At the rev-vdW-DF2 level, monoclinic La4Sc2O9 (Cm, #8) shows a theoretical energy band gap of 3.1 eV.
According to HSE06, tetragonal CsRb2TaPo4 (I-42m, #121) has a theoretical energy band gap of 1.7 eV.
At the HSE06 level, orthorhombic Mg3TaN3 (Cmcm, #63) (remark: doubtful: the gap is so narrow that the bands may be crossed or inverted) shows a theoretical energy band gap of 0.1 eV.
According to PBEsol, delafossite CuAlO2 (R-3m) (+3% biaxial strain in the (10-10) plane) has a theoretical energy band gap of 1.6 eV.
According to MS-PBEl, SrAgP (P-6m2) has a theoretical energy band gap of 0.0 eV.
At the r2SCAN level, triclinic Zn2Cd2SSe2Te (P1, #1) shows a theoretical energy band gap of 1.4 eV.
According to WC, triclinic ZnGa2SeSTe2 (P1, #1) ((100) in-plane biaxial strain of -3%, no out-of-plane cell relaxation) has a theoretical energy band gap of 1.3 eV.
At the r2SCAN level, tetragonal Ir2RhZn (I-4m2, #119) shows a theoretical energy band gap of 0.0 eV.
According to HSE06+D3(BJ), Nb2TiSnS8 (P-1) (+3% uniaxial strain along [001], other dimensions held) has a theoretical energy band gap of 0.0 eV.
According to HSEsol, tetragonal CaNi2P2 (I4/mmm, #139) has a theoretical energy band gap of 0.0 eV.
As measured, GaS (3-layer polytype, R-3m) has a band gap of 2.55 eV (film, room-temperature photoluminescence). At the r²SCAN+D3(BJ) level, rhombohedral gallium monosulfide (GaS) (R-3m, #166) (-1.5% uniaxial deformation along [0001], cell otherwise fixed) shows a theoretical energy band gap of 1.9 eV.
At the HSE06 level, cubic ordered InSb0.25As0.75 (Pm-3m, #221) shows a theoretical energy band gap of 0.0 eV.
According to GW (G₀W₀@HSE06), TlInCd2F4Cl2 (I4mm) (at 1 GPa) has a theoretical energy band gap of 4.0 eV.
As measured, unstrained GeBi2Te4 (R-3m) has a band gap of 0.2 eV (0 K). According to HSE06, GeBi2Te4 (R-3m) (-0.75% uniaxial strain along [1-100]) has a theoretical energy band gap of 1.0 eV.
At the HSE06 level, orthorhombic ordered Sn0.1Ge0.3Si0.6 (Imm2, #44) ((100) biaxial strain, ε = +1.5%) shows a theoretical energy band gap of 0.5 eV.
According to HISS+SOC, tetragonal CaLu2SbN (P4/mmm, #123) has a theoretical energy band gap of 0.0 eV.
At the HISS level, rhombohedral ordered In0.4Al0.6Sb (R-3m, #166) shows a theoretical energy band gap of 0.0 eV.
At the r2SCAN level, hexagonal KBrF2 (P63/mmc, #194) shows a theoretical energy band gap of 3.1 eV.
According to DD-r²SCANH+SOC, monoclinic ScAlCl6 (C2, #5) has a theoretical energy band gap of 7.1 eV.
According to HSE06, Mg3SSe2 (Immm) (at 2.5 GPa) has a theoretical energy band gap of 3.0 eV.
At the HSE06 level, tetragonal Pt2AuZn3 (P4/mmm, #123) shows a theoretical energy band gap of 0.0 eV.
At the v2-sregTM level, tetragonal tungsten digermanide (WGe2) (I4/mmm, #139) ([110] axis strained uniaxially by -1%) shows a theoretical energy band gap of 0.0 eV.
At the HISS level, Li3VTe4 (P-43m) shows a theoretical energy band gap of 2.3 eV.
According to evGW0@PBEsol, Sr4HfPbO8 (P2/m) (+6.75% shear strain between [001] and [010]) has a theoretical energy band gap of 3.2 eV.